Computed values

According to SevenNet-0 (machine-learned potential), Ag2Na (No. 227) has a volume of 22 Å³ per atom. When it is measured, the volume is 20.72 Å³/atom (diffraction).
According to rigid-ion Morse (force field), K2NiF4-type dibarium stannate (ε_[001] = +1.6%, uniaxial) has an energy relative to the unstrained cell of 1.950 meV/atom and a uniaxial stress, positive in tension of 2.341 GPa.
At the PET-OMAD-S (machine-learned potential) level, C2NbTa (No. 166) shows an elastic constant C44 of 186.9 GPa, a Poisson's ratio (Hill average) of 0.287, a longitudinal speed of sound in a polycrystal of 6.540 km/s, a transverse speed of sound in a polycrystal of 3.572 km/s and an elastic Debye temperature of 533.5 K.
At the PBEsol level, MgSe2Zn (No. 156) shows a lattice constant a of 4.081 Å, a lattice constant c of 6.707 Å, a density of 4.251 g/cm³ and a mean distance to the nearest neighbour of 2.472 Å.